Calculated properties

Within r2SCAN+D3(BJ), NaGaSeTe [P-6m2] (on the lattice of InGaSeTe) is found to have a mean nearest-neighbor separation of 2.624 Å and an average distance from the Na site to its 4 nearest neighbors of 2.908 Å. BAl3N4 [P-43m] (at 4 GPa) was studied in DFT (PBEsol), where its volume per atom equals 9 Å3/atom. Within AM05, Cd₅S₂SeTe₂ [I4̄m2, No. 119] (uniaxially strained by +1.2% along [001]) is found to have a theoretical lowest direct bandgap of 0.526 eV. Hf₄N₇NbZr₂ [C2/m, No. 12] (uniaxially strained by +3% along [001]) was studied in DFT (PBE), where its lattice parameter a equals 13.98 Å, its lattice parameter b equals 3.178 Å, its cell parameter along the c axis equals 8.078 Å, its ρ equals 10.90 g cm⁻³, its mean nearest-neighbor separation equals 2.240 Å and its shortest Zr nearest-neighbour distance equals 2.267 Å. Hf3TiN4 [Pm-3m] was studied in DFT (PBEsol), where its average DOS within approximately ±0.2 eV of the Fermi level equals 0.363 states/eV per atom. Within SevenNet-0 (machine-learned potential), AlInO₆Sc₂ [R3, No. 146] is found to have a C44 of 72.35 GPa, a Poisson's ratio ν_H in the Hill approximation of 0.315, an aggregate compressional wave velocity V_P of 7.526 km s⁻¹, a v_t (polycrystal) of 3.912 km s⁻¹ and a Debye temperature Θ_D from the average sound velocity of 579.1 K. Cu [Fm-3m] was studied in DFT (PBE), where its v_t (polycrystal) equals 2.412 km s⁻¹, its Debye temperature Θ_D from the average sound velocity equals 352.1 K, its C11 equals 227.1 GPa, its C12 equals 71.57 GPa, its C13 equals 124.2 GPa and its C33 equals 175.0 GPa. Measurements on Cu (Fm-3m) find a transverse speed of sound of 2310 m/s (fcc, polycrystal), a Debye temperature of 315 K (3-layer polytype, calorimetric, Debye curve matched to heat capacity at half of 3R), a C11 of 168 GPa (fcc, single crystal, 298 K) and a C12 of 121.4 GPa (single crystal, 300 K). Within HSE06 hybrid DFT, CsCuI3 [P63/mmc] (on the lattice of CsMnI3) is found to have a magnetic moment per atom of 0.0 Bohr magnetons per atom. CuO₂Sn [P4mm, No. 99] was studied in vdW-DF2 (remark: without LO-TO splitting), where its top zone-centre optical mode equals 455 cm^-1. Within DFT-LDA, HfPd2Te4Se2 [P3m1] (+1.6% biaxial strain in the (0001) plane) is found to have a theoretical E_gap of 0.0 eV. Within DFT (PBEsol), B₂Ir₃La [P6/mmm, No. 191] is found to have a ρ of 14.93 g cm⁻³, a mean nearest-neighbor separation of 2.365 Å, a lattice parameter a of 5.542 Å, a cell parameter along the c axis of 3.083 Å and an average distance from the La site to its 20 nearest neighbors of 3.171 Å. Experiment gives it a = 5.546, c = 3.115 Å (300 K, powder XRD). Within r2SCAN meta-GGA, FeNbSb [F4̄3m, No. 216] (under +6.75% shear between [001] and [110]) is found to have a mean nearest-neighbor separation of 2.485 Å, a shortest Nb nearest-neighbour distance of 2.463 Å and a longest center-to-vertex distance in the Nb coordination polyhedron of 2.672 Å.